DFT results

rock-salt HfN [Fm-3m, no. 225]
functional: PBEsol
density of states within about 0.2 eV of the Fermi level: 0.300 states/eV per atom
mean Fermi velocity: 11.01 10⁵ m/s
shear modulus (Hill average): 168.4 GPa
Young's modulus (Hill average): 422.6 GPa
elastic constant C11: 627.9 GPa
elastic constant C12: 117.4 GPa
measured: shear modulus = 202 GPa (cubic), Young's modulus = 498 GPa (rock salt, orientation average from single-crystal elastic constants), C11 = 679 GPa (295 K, neutron scattering), C12 = 119 GPa (rock salt)

AuCu3-type ThSn3 [Pm-3m], -3% biaxial strain in the (001) plane, other dimensions held
functional: r2SCAN
density of states within about 0.2 eV of the Fermi level: 0.638 states/eV per atom
mean Fermi velocity: 6.261 10⁵ m/s
energy relative to the unstrained cell: 25.97 meV/atom
mean in-plane stress, positive in tension: -5.671 GPa

HfScW2Mo2 [Imm2, no. 44]
functional: PBEsol
density of states within about 0.2 eV of the Fermi level: 0.688 states/eV per atom

Sn5Ge3Pb2 [Cm]
functional: PBE+D3(BJ)
density of states within about 0.2 eV of the Fermi level: 0.142 states/eV per atom

NbWS3Se [P3m1]
functional: LDA
density of states within about 0.2 eV of the Fermi level: 0.436 states/eV per atom

HfZrTi2Si4 [Pmmm, no. 47], 12 GPa
functional: PBEsol
density of states within about 0.2 eV of the Fermi level: 0.484 states/eV per atom

Ta2NbGe6 [C222, no. 21]
functional: rSCAN
density of states within about 0.2 eV of the Fermi level: 0.375 states/eV per atom

AlCoPtNi [Pmmm, no. 47]
functional: PBE
density of states within about 0.2 eV of the Fermi level: 1.011 states/eV per atom
mean Fermi velocity: 2.358 10⁵ m/s
spin polarisation near the Fermi level: -60.38 %
largest spin moment on one atom: 1.285 μB

Sn2C3Si3 [Cm, no. 8], +0.75% axial strain in the [001] direction
functional: PBEsol
density of states within about 0.2 eV of the Fermi level: 0.184 states/eV per atom
energy relative to the unstrained cell: 0.553 meV/atom
uniaxial stress, positive in tension: 1.214 GPa

Zr2Ni [I4/mcm, no. 140], biaxial ε∥ = -1.2%, (001) plane
functional: LDA
density of states within about 0.2 eV of the Fermi level: 0.933 states/eV per atom
energy relative to the unstrained cell: 3.397 meV/atom
mean in-plane stress, positive in tension: -2.734 GPa

face-centered cubic Au, (001) in-plane biaxial strain of +1.6%, no out-of-plane cell relaxation
functional: LDA
density of states within about 0.2 eV of the Fermi level: 0.288 states/eV per atom
mean Fermi velocity: 13.27 10⁵ m/s
energy relative to the unstrained cell: 9.651 meV/atom
mean in-plane stress, positive in tension: 5.569 GPa

TaP [P-6m2, no. 187], (11-20) in-plane biaxial strain of -2.25%, no out-of-plane cell relaxation
functional: r2SCAN+rVV10
density of states within about 0.2 eV of the Fermi level: 0.139 states/eV per atom

Fe2Co3Ni3 [P-4m2, no. 115]
functional: RPBE
density of states within about 0.2 eV of the Fermi level: 0.792 states/eV per atom
spin polarisation near the Fermi level: -60.30 %
largest spin moment on one atom: 2.811 μB

CuGaSSe, 2D form
functional: PW91
density of states within about 0.2 eV of the Fermi level: 0.641 states/eV per atom

CdAc4HgGe2 [R-3m, no. 166]
functional: r2SCAN+rVV10
density of states within about 0.2 eV of the Fermi level: 0.839 states/eV per atom

rock-salt LaS
functional: PBE
density of states within about 0.2 eV of the Fermi level: 0.578 states/eV per atom
mean Fermi velocity: 6.896 10⁵ m/s

Re2SSe2Te [P3m1]
functional: rSCAN
density of states within about 0.2 eV of the Fermi level: 0.749 states/eV per atom

SnCdTe2 [P-6m2, no. 187], 2 GPa
functional: revPBE
density of states within about 0.2 eV of the Fermi level: 0.330 states/eV per atom

D022 TaAl3 [I4/mmm], -2% uniaxial strain along [110]
functional: r2SCAN
density of states within about 0.2 eV of the Fermi level: 0.132 states/eV per atom
energy relative to the unstrained cell: 6.646 meV/atom
uniaxial stress, positive in tension: -7.000 GPa

VTiCN [R3m, no. 160], -1% axial strain in the [1-100] direction
functional: PBEsol
density of states within about 0.2 eV of the Fermi level: 0.403 states/eV per atom
mean Fermi velocity: 4.421 10⁵ m/s
energy relative to the unstrained cell: 1.456 meV/atom
uniaxial stress, positive in tension: -5.058 GPa

LuNi2B2C [I4/mmm, no. 139], biaxial ε∥ = -0.5%, (110) plane
functional: r2SCAN
density of states within about 0.2 eV of the Fermi level: 0.470 states/eV per atom
energy relative to the unstrained cell: 0.766 meV/atom
mean in-plane stress, positive in tension: -2.133 GPa

ScNbH2 [Pmmm, no. 47]
functional: r2SCAN
density of states within about 0.2 eV of the Fermi level: 0.384 states/eV per atom

hcp Sc [P63/mmc, no. 194]
functional: PBEsol
density of states within about 0.2 eV of the Fermi level: 1.932 states/eV per atom

Ti3NiSi4 [Pm, no. 6], +1.5% [010] uniaxial strain, lateral dimensions fixed
functional: LDA
density of states within about 0.2 eV of the Fermi level: 0.494 states/eV per atom
energy relative to the unstrained cell: 1.968 meV/atom
uniaxial stress, positive in tension: 3.385 GPa

TiO [P-62m]
functional: PBEsol
remark: doubtful
density of states within about 0.2 eV of the Fermi level: 0.138 states/eV per atom

Sr2TiRuO6 [P4/mmm], +0.8% biaxial strain in the (001) plane
functional: PBEsol
density of states within about 0.2 eV of the Fermi level: 0.368 states/eV per atom
energy relative to the unstrained cell: 1.698 meV/atom
mean in-plane stress, positive in tension: 3.146 GPa

γ-TiCu [P4/nmm]
functional: PBE
density of states within about 0.2 eV of the Fermi level: 0.617 states/eV per atom
mean Fermi velocity: 3.634 10⁵ m/s

Co5Ni [P2/m], -0.75% biaxial strain in the (001) plane
functional: WC
density of states within about 0.2 eV of the Fermi level: 1.074 states/eV per atom
spin polarisation near the Fermi level: -70.83 %
largest spin moment on one atom: 1.686 μB

Sn2PbSi5 [Cmm2, no. 35], (001) in-plane biaxial strain of +2%, no out-of-plane cell relaxation
functional: r2SCAN
density of states within about 0.2 eV of the Fermi level: 0.036 states/eV per atom
energy relative to the unstrained cell: 9.164 meV/atom
mean in-plane stress, positive in tension: 2.763 GPa

AuPdSn2 [P-3m1, no. 164], at the lattice parameters of AuInSn2
functional: LDA
density of states within about 0.2 eV of the Fermi level: 0.463 states/eV per atom
mean Fermi velocity: 7.936 10⁵ m/s

L12 ScIn3
functional: PBEsol
density of states within about 0.2 eV of the Fermi level: 0.516 states/eV per atom
shear modulus (Hill average): 26.98 GPa
Young's modulus (Hill average): 71.17 GPa
elastic constant C11: 103.1 GPa
elastic constant C12: 46.82 GPa
elastic constant C44: 26.24 GPa

Co4HfZrSi4 [Cmmm, no. 65], biaxial ε∥ = -1.5%, (001) plane
functional: PBE
remark: doubtful: the k-mesh, or the interpolation on it, may be too coarse
density of states within about 0.2 eV of the Fermi level: 0.506 states/eV per atom